moissanite-6H (SiC), (0001) in-plane biaxial strain of +3% / DFT (PBEsol) / directionally averaged hole effective mass (harmonic mean) 0.507 m_e / E(ε) − E(0) 32.24 meV atom⁻¹ / mean in-plane stress σ_∥ (positive = tensile) 15.75 GPa; vs measured: SiC (6H, P63mc): hole mass = 1 m_e (p-type, Hall measurements)
ordered Sn0.75Si0.25O2 in C2/m / optB88-vdW / average electron effective mass 0.23 m_e
ordered Si0.5Ge0.5 in Fmmm / DFT (PBE) / V/N 23.2 Å³/atom
β-tridymite SiO2 in P63/mmc, +1.6% uniaxial strain along [0001] / non-SCC DFTB (tight binding) / V/N 16.3 Å³/atom; vs measured: unstrained SiO2 (P63/mmc): volume = 15.23 Å³/atom (diffraction)
Ag2CuSn in Pmm2, (001) in-plane biaxial strain of +1% / DFT (PBE) / V/N 18.1 Å³/atom
GeSiC in P3m1 / WC / DOS within ~0.2 eV of E_F 0.173 states/eV per atom
Ba3ZrTi2O9 in Amm2 / DFT (PBEsol) / average electron effective mass 0.65 m_e
B2 PtTi in Pm-3m / DFT (PBE) / volumetric mass density 12.55 g cm⁻³ / ⟨d_NN⟩ 2.753 angstrom / unit-cell parameter a 3.179 angstrom / average nearest-neighbor distance at the 8-coordinate Pt site 2.753 angstrom; vs measured: a = 3.192 Å (diffraction)
ordered Sc0.5In0.5N in P4/mmm, +1% axial strain in the [001] direction / DFT (PBEsol) / average Poisson strain -0.264 %
RbLuSe2 in R-3m, under uniaxial strain of +3% in the [0001] direction, other dimensions fixed / HSE06 hybrid DFT (remark: doubtful) / computed lowest direct bandgap 2.279 eV
MgCdWGeO6 in R3 / revPBE (remark: doubtful: it includes the strain energy of another functional's geometry) / ΔE_f -1.66 eV per atom
HfSe2, nanosheet, lattice fixed to that of HfS2 / DFT (PBE) / computed E_gap 0.21 eV